Be2Zn2STe3 (space group Pmm2), 2 GPa; TASK; onset energy of strong light absorption (abs. coeff. 10/μm) 4.002 eV; reflectance at 589 nm 19.19 %; n(589 nm) 2.559; Im(ñ) at 589 nm 0.000; n(193 nm) 2.928; Im(ñ) at 193 nm 2.558
zinc-blende indium(III) phosphide (space group F-43m), shear strain of +6.75% between the [001] and [110] directions; r²SCANh; computed direct band gap 1.284 eV; elastic strain energy 17.58 meV/atom; shear stress 3.254 GPa; vs expt.: unstrained InP (F-43m): band gap 1.35 eV (300 K)
Co2CuAl4 (space group I4/mmm); EAM (force field); B0 92 GPa
fct PtFe, +1.6% (001) biaxial strain, out-of-plane dimension fixed; r²SCAN+rVV10 (remark: not the ground state); DOS within ~0.4 eV of EF 0.875 states/eV per atom; largest atomic spin magnetic moment 3.362 μB; elastic strain energy 9.892 meV/atom; mean in-plane normal stress in the tension-positive convention 6.989 GPa; vs expt.: PtFe (P4/mmm): ordered moment 2.8 μB (for Fe, by neutron diffraction, on a bulk sample)
Zr2TiS2Se4 (space group P3m1), +1% biaxial strain in the (0001) plane; HSEsol; computed VBM–CBM gap 0.64 eV
CoAl3 (space group P63/mmc), +2.25% [0001] uniaxial strain; HSE12s; DOS within ~0.2 eV of EF 0.148 states/eV per atom; elastic strain energy 6.168 meV/atom; σ (uniaxial, tension positive) 6.344 GPa
Fe2Pt5Ni3 (space group C2/m), -2% [010] uniaxial strain; MACE-MPA-0 (machine-learned potential); cell volume per atom 13.7 Å^3/atom
Ti3IrCo2 (space group P-3m1); MACE-MPA-0 (machine-learned potential); shear modulus (VRH average) 38.00 GPa; E_VRH 106.5 GPa; elastic stiffness coefficient c11 252.5 GPa; elastic stiffness coefficient c12 151.1 GPa; elastic stiffness coefficient c13 135.3 GPa; elastic stiffness coefficient c33 267.6 GPa
SrCu3Sn4O12 (space group Im-3); revTPSS; magnetization M 0.15 μB per atom
CoIrPt4Al8 (space group C2/m), -2.4% (010) biaxial strain, out-of-plane dimension fixed; r2SCAN meta-GGA; computed VBM–CBM gap 0.00 eV
CoAg2Cu (space group P4/mmm), in the unit cell of CoPt2Cu; r2SCAN meta-GGA; DOS within ~0.2 eV of EF 0.377 states/eV per atom; spin polarization ratio near the Fermi energy -36.09 %; elastic stiffness coefficient c11 283.0 GPa; elastic stiffness coefficient c12 108.7 GPa; elastic stiffness coefficient c13 170.9 GPa; elastic stiffness coefficient c33 209.2 GPa
Ag3Cd (space group Pm-3m), in the unit cell of Ag3In; WC (remark: doubtful); average vF 12.56 10⁵ m/s
Ti8CdCu3 (space group C2/m), +2.4% [001] uniaxial strain; r2SCAN meta-GGA; longest center-to-vertex distance in the Ti coordination polyhedron 3.002 Å; mean transverse normal strain -0.952 %
Sc2S3 (space group Fddd), -0.8% uniaxial strain along [001]; SevenNet-l3i5 (machine-learned potential); elastic strain energy 0.413 meV/atom; σ (uniaxial, tension positive) -0.771 GPa
SrZrSbPO8 (space group Cm), in the unit cell of SrZrSbAsO8; HSE06 hybrid DFT (remark: doubtful); orientationally averaged effective hole mass (harmonic average) 4.857 m₀
Cu2CoGeTe4 (space group I-42m); PET-OMat-S (machine-learned potential) (remark: not the ground state); elastic stiffness coefficient c44 18.19 GPa; Poisson's ratio (Voigt–Reuss–Hill average) 0.335; speed of sound (longitudinal, polycrystalline) 3.050 km s⁻¹; isotropic aggregate VS 1.520 km s⁻¹; θD from elastic constants 169.9 K
Hf3ZrSe3Te5 (space group P3m1), 1 GPa; HSE06+D3(BJ); DOS within ~0.4 eV of EF 0.162 states/eV per atom
Rh3IrAl4 (space group P4/mmm); PBEsol+DMFT; highest long-lived on-site d-electron moment in the paramagnetic (PM) phase 0.049 μB; max. d-shell μ_inst 1.120 μB; quasiparticle mass enhancement 1.064
CsKTeSe (space group P3m1), +1.2% uniaxial strain along [11-20]; HSE06 hybrid DFT; cell volume per atom 45.5 Å^3/atom
CaPO3 (space group R-3); r2SCAN meta-GGA; orientationally averaged effective hole mass (harmonic average) 0.962 m₀; optical transition energy (median) 7.695 eV
Ca3AsBrCl2 (space group P4/mmm); BEEF-vdW (remark: without LO-TO splitting); highest optical phonon frequency at Γ 225 1/cm
Ag3BrI2 (space group Imm2); DFT-LDA; CBM effective mass 0.14 m₀
PtNiAl2 (space group I-4m2); DFT (PBEsol); DOS within ~0.2 eV of EF 0.238 states/eV per atom; average vF 7.778 10⁵ m/s; relative energy vs. the Fm-3m polymorph 46.31 meV/atom
AgSn2InTe4 (space group P2/m); r2SCAN meta-GGA; cell volume per atom 29.5 Å^3/atom